Calculated properties

Boltzmann equation in r²SCAN predicts that GaAl₇O₁₂ (R-3) has a ratio of maximum to minimum directional lattice thermal conductivity at 300 K from the Boltzmann transport equation with the r2SCAN functional of 1.11, a worst-direction phonon thermal conductivity k_ph at 300 K (Boltzmann transport, r2SCAN) of 18.51 W/m·K, an average frequency-normalised phonon linewidth at 300 K (Boltzmann transport, r2SCAN) of 0.88 %, a lattice thermal conductivity (κ_xx + κ_yy + κ_zz)/3 at 300 K (r2SCAN, BTE) of 19.18 W/m·K and an isotropically averaged lattice contribution to the thermal conductivity for a crystallite size of 20 nm at 300 K (DFT, r2SCAN) of 5.89 W/m·K.

Boltzmann equation in r²SCAN+rVV10 predicts that Cu2MgSnSe4 (I-4) has a ratio of maximum to minimum directional lattice thermal conductivity at 300 K from the Boltzmann transport equation with the r2SCAN functional of 1.02, a worst-direction phonon thermal conductivity k_ph at 300 K (Boltzmann transport, r2SCAN) of 4.62 W/m·K, a r2SCAN+vdW average phonon linewidth-to-frequency ratio at 300 K of 2.4 % and a lattice thermal conductivity (κ_xx + κ_yy + κ_zz)/3 at 300 K (r2SCAN, BTE) of 4.65 W/m·K.

Boltzmann equation in r²SCAN+rVV10 gives BiSb2Te3 (P-3m1) (remark: without scattering by electrons; metallic, and in good metals electrons carry most of the heat; the lattice part leaves out scattering by electrons, so may be too high) a ratio of maximum to minimum directional lattice thermal conductivity at 300 K from the Boltzmann transport equation with the r2SCAN functional of 4.63, a smallest principal value of the lattice thermal conductivity tensor at 300 K from r²SCAN with van der Waals interactions of 0.414 W/m·K and a lattice thermal conductivity (κ_xx + κ_yy + κ_zz)/3 at 300 K (r2SCAN, BTE) of 1.42 W/m·K.

Boltzmann equation in r²SCAN gives Ce5Nb2O12 (C2/m) (remark: without scattering by electrons or spins) a ratio of maximum to minimum directional lattice thermal conductivity at 300 K from the Boltzmann transport equation with the r2SCAN functional of 1.30, a worst-direction phonon thermal conductivity k_ph at 300 K (Boltzmann transport, r2SCAN) of 4.96 W/m·K and an average lattice thermal conductivity at 300 K (r2SCAN) of 5.73 W/m·K.

Boltzmann equation in r²SCAN predicts that kesterite-type CZTSe (remark: without scattering by electrons) has a ratio of maximum to minimum directional lattice thermal conductivity at 300 K from the Boltzmann transport equation with the r2SCAN functional of 1.05, a worst-direction phonon thermal conductivity k_ph at 300 K (Boltzmann transport, r2SCAN) of 7.14 W/m·K, a lattice thermal conductivity (κ_xx + κ_yy + κ_zz)/3 at 300 K (r2SCAN, BTE) of 7.25 W/m·K and an isotropically averaged lattice contribution to the thermal conductivity for a crystallite size of 20 nm at 300 K (DFT, r2SCAN) of 1.56 W/m·K. When it is measured, the thermal conductivity is 3.3 W/(m K) (300 K).

Boltzmann equation in r²SCAN gives In₂SnTe (I-42d) (remark: without scattering by electrons) a ratio of maximum to minimum directional lattice thermal conductivity at 300 K from the Boltzmann transport equation with the r2SCAN functional of 1.07, a worst-direction phonon thermal conductivity k_ph at 300 K (Boltzmann transport, r2SCAN) of 3.97 W/m·K, a lattice thermal conductivity (κ_xx + κ_yy + κ_zz)/3 at 300 K (r2SCAN, BTE) of 4.16 W/m·K and an isotropically averaged lattice contribution to the thermal conductivity for a crystallite size of 20 nm at 300 K (DFT, r2SCAN) of 1.16 W/m·K.

Boltzmann equation in r²SCAN predicts that orthorhombic CrVO4 (Cmcm) (remark: without scattering by spins) has a ratio of maximum to minimum directional lattice thermal conductivity at 300 K from the Boltzmann transport equation with the r2SCAN functional of 1.08, a worst-direction phonon thermal conductivity k_ph at 300 K (Boltzmann transport, r2SCAN) of 26.15 W/m·K and an average lattice thermal conductivity at 300 K (r2SCAN) of 27.5 W/m·K.

Boltzmann equation in r²SCAN gives BaNb₄O₁₀ (P1) (remark: without scattering by electrons) a ratio of maximum to minimum directional lattice thermal conductivity at 300 K from the Boltzmann transport equation with the r2SCAN functional of 2.21, a worst-direction phonon thermal conductivity k_ph at 300 K (Boltzmann transport, r2SCAN) of 3.33 W/m·K and a lattice thermal conductivity (κ_xx + κ_yy + κ_zz)/3 at 300 K (r2SCAN, BTE) of 5.03 W/m·K.

Boltzmann equation in r²SCAN predicts that holmium chromite (HoCrO₃) (Pnma) (remark: without scattering by spins) has a ratio of maximum to minimum directional lattice thermal conductivity at 300 K from the Boltzmann transport equation with the r2SCAN functional of 1.12, a worst-direction phonon thermal conductivity k_ph at 300 K (Boltzmann transport, r2SCAN) of 8.65 W/m·K, a lattice thermal conductivity (κ_xx + κ_yy + κ_zz)/3 at 300 K (r2SCAN, BTE) of 9.16 W/m·K and an isotropically averaged lattice contribution to the thermal conductivity for a crystallite size of 20 nm at 300 K (DFT, r2SCAN) of 3.07 W/m·K.

Boltzmann equation in r²SCAN predicts that BeTe (F-43m) has a ratio of maximum to minimum directional lattice thermal conductivity at 300 K from the Boltzmann transport equation with the r2SCAN functional of 1.00, a worst-direction phonon thermal conductivity k_ph at 300 K (Boltzmann transport, r2SCAN) of 77.25 W/m·K, a mean fractional phonon linewidth ⟨Γ/ω⟩ at T = 300 K from r²SCAN of 0.2 % and a lattice thermal conductivity (κ_xx + κ_yy + κ_zz)/3 at 300 K (r2SCAN, BTE) of 77.25 W/m·K.

Boltzmann equation in r²SCAN gives CaGa₁₀O₁₆ (R3m) a ratio of maximum to minimum directional lattice thermal conductivity at 300 K from the Boltzmann transport equation with the r2SCAN functional of 1.40, a worst-direction phonon thermal conductivity k_ph at 300 K (Boltzmann transport, r2SCAN) of 3.97 W/m·K, a mean fractional phonon linewidth ⟨Γ/ω⟩ at T = 300 K from r²SCAN of 2.7 % and a lattice thermal conductivity (κ_xx + κ_yy + κ_zz)/3 at 300 K (r2SCAN, BTE) of 4.50 W/m·K.

Boltzmann equation in r²SCAN+rVV10 predicts that LiGdCl₄ (I4₁/a) (remark: without scattering by spins) has a ratio of maximum to minimum directional lattice thermal conductivity at 300 K from the Boltzmann transport equation with the r2SCAN functional of 1.14, a worst-direction phonon thermal conductivity k_ph at 300 K (Boltzmann transport, r2SCAN) of 1.55 W/m·K and an average lattice thermal conductivity at 300 K (r2SCAN+rVV10) of 1.62 W/m·K.

Boltzmann equation in r²SCAN predicts that Rb₂MnCl₆ (Fm-3m) (remark: without scattering by spins) has a ratio of maximum to minimum directional lattice thermal conductivity at 300 K from the Boltzmann transport equation with the r2SCAN functional of 1.00, a worst-direction phonon thermal conductivity k_ph at 300 K (Boltzmann transport, r2SCAN) of 0.76 W/m·K and an average lattice thermal conductivity at 300 K (r2SCAN) of 0.755 W/m·K.

Boltzmann equation in r²SCAN+rVV10 predicts that MgCd₂S₃ (Cmc2₁) has a ratio of maximum to minimum directional lattice thermal conductivity at 300 K from the Boltzmann transport equation with the r2SCAN functional of 1.28, a worst-direction phonon thermal conductivity k_ph at 300 K (Boltzmann transport, r2SCAN) of 5.42 W/m·K, a r2SCAN+vdW average phonon linewidth-to-frequency ratio at 300 K of 1.3 % and a lattice thermal conductivity (κ_xx + κ_yy + κ_zz)/3 at 300 K (r2SCAN, BTE) of 6.13 W/m·K.

Boltzmann equation in r²SCAN predicts that AgCuZnGeTe₄ (I-4) (remark: without scattering by electrons) has a ratio of maximum to minimum directional lattice thermal conductivity at 300 K from the Boltzmann transport equation with the r2SCAN functional of 1.24, a worst-direction phonon thermal conductivity k_ph at 300 K (Boltzmann transport, r2SCAN) of 2.84 W/m·K and a lattice thermal conductivity (κ_xx + κ_yy + κ_zz)/3 at 300 K (r2SCAN, BTE) of 3.29 W/m·K.

Boltzmann equation in r²SCAN+rVV10 gives Ca4Fe9O17 (C2) (remark: without scattering by electrons or spins) a ratio of maximum to minimum directional lattice thermal conductivity at 300 K from the Boltzmann transport equation with the r2SCAN functional of 1.41, a worst-direction phonon thermal conductivity k_ph at 300 K (Boltzmann transport, r2SCAN) of 4.26 W/m·K and an average lattice thermal conductivity at 300 K (r2SCAN+rVV10) of 5.39 W/m·K.

Boltzmann equation in r²SCAN+rVV10 predicts that bismuth antimonide (BiSb) (R3m) (remark: without scattering by electrons) has a ratio of maximum to minimum directional lattice thermal conductivity at 300 K from the Boltzmann transport equation with the r2SCAN functional of 1.73, a smallest principal value of the lattice thermal conductivity tensor at 300 K from r²SCAN with van der Waals interactions of 3.118 W/m·K and a lattice thermal conductivity (κ_xx + κ_yy + κ_zz)/3 at 300 K (r2SCAN, BTE) of 4.64 W/m·K.

Boltzmann equation in r²SCAN predicts that M-type GdTaO4 (C2/c) (remark: without scattering by spins) has a ratio of maximum to minimum directional lattice thermal conductivity at 300 K from the Boltzmann transport equation with the r2SCAN functional of 1.46, a worst-direction phonon thermal conductivity k_ph at 300 K (Boltzmann transport, r2SCAN) of 4.34 W/m·K and a lattice thermal conductivity (κ_xx + κ_yy + κ_zz)/3 at 300 K (r2SCAN, BTE) of 5.48 W/m·K.

Boltzmann equation in r²SCAN predicts that MgCd₇O₈ (P3m1) has a ratio of maximum to minimum directional lattice thermal conductivity at 300 K from the Boltzmann transport equation with the r2SCAN functional of 1.37, a worst-direction phonon thermal conductivity k_ph at 300 K (Boltzmann transport, r2SCAN) of 5.65 W/m·K, an average frequency-normalised phonon linewidth at 300 K (Boltzmann transport, r2SCAN) of 1.52 %, a lattice thermal conductivity (κ_xx + κ_yy + κ_zz)/3 at 300 K (r2SCAN, BTE) of 6.35 W/m·K and an isotropically averaged lattice contribution to the thermal conductivity for a crystallite size of 50 nm at 300 K (DFT, r2SCAN) of 3.6 W/m·K.

Boltzmann equation in r²SCAN gives calcium ferrite (CaFe₂O₄) (Cmcm) (remark: without scattering by spins) a ratio of maximum to minimum directional lattice thermal conductivity at 300 K from the Boltzmann transport equation with the r2SCAN functional of 1.15, a worst-direction phonon thermal conductivity k_ph at 300 K (Boltzmann transport, r2SCAN) of 4.00 W/m·K and an average lattice thermal conductivity at 300 K (r2SCAN) of 4.25 W/m·K.

Boltzmann equation in r²SCAN+rVV10 predicts that CuGa2AsTe2 (I-4m2) has a ratio of maximum to minimum directional lattice thermal conductivity at 300 K from the Boltzmann transport equation with the r2SCAN functional of 1.62, a worst-direction phonon thermal conductivity k_ph at 300 K (Boltzmann transport, r2SCAN) of 9.88 W/m·K, a r2SCAN+vdW average phonon linewidth-to-frequency ratio at 300 K of 0.7 % and a lattice thermal conductivity (κ_xx + κ_yy + κ_zz)/3 at 300 K (r2SCAN, BTE) of 13.97 W/m·K.

Boltzmann equation in r²SCAN+rVV10 predicts that cadmium tin phosphide chalcopyrite has a ratio of maximum to minimum directional lattice thermal conductivity at 300 K from the Boltzmann transport equation with the r2SCAN functional of 1.02, a worst-direction phonon thermal conductivity k_ph at 300 K (Boltzmann transport, r2SCAN) of 16.57 W/m·K, a r2SCAN+vdW average phonon linewidth-to-frequency ratio at 300 K of 0.5 % and a lattice thermal conductivity (κ_xx + κ_yy + κ_zz)/3 at 300 K (r2SCAN, BTE) of 16.69 W/m·K. In experiments on it, the thermal conductivity is 14 W/(m K) (chalcopyrite, 300 K).

Boltzmann equation in r²SCAN predicts that MgZn₄O₅ (P3m1) has a ratio of maximum to minimum directional lattice thermal conductivity at 300 K from the Boltzmann transport equation with the r2SCAN functional of 1.88, a worst-direction phonon thermal conductivity k_ph at 300 K (Boltzmann transport, r2SCAN) of 19.00 W/m·K, a mean fractional phonon linewidth ⟨Γ/ω⟩ at T = 300 K from r²SCAN of 0.8 % and a lattice thermal conductivity (κ_xx + κ_yy + κ_zz)/3 at 300 K (r2SCAN, BTE) of 30.19 W/m·K.

Boltzmann equation in r²SCAN predicts that TaRuSb (F-43m) has a ratio of maximum to minimum directional lattice thermal conductivity at 300 K from the Boltzmann transport equation with the r2SCAN functional of 1.00, a worst-direction phonon thermal conductivity k_ph at 300 K (Boltzmann transport, r2SCAN) of 22.43 W/m·K, a mean fractional phonon linewidth ⟨Γ/ω⟩ at T = 300 K from r²SCAN of 0.5 % and a lattice thermal conductivity (κ_xx + κ_yy + κ_zz)/3 at 300 K (r2SCAN, BTE) of 22.43 W/m·K.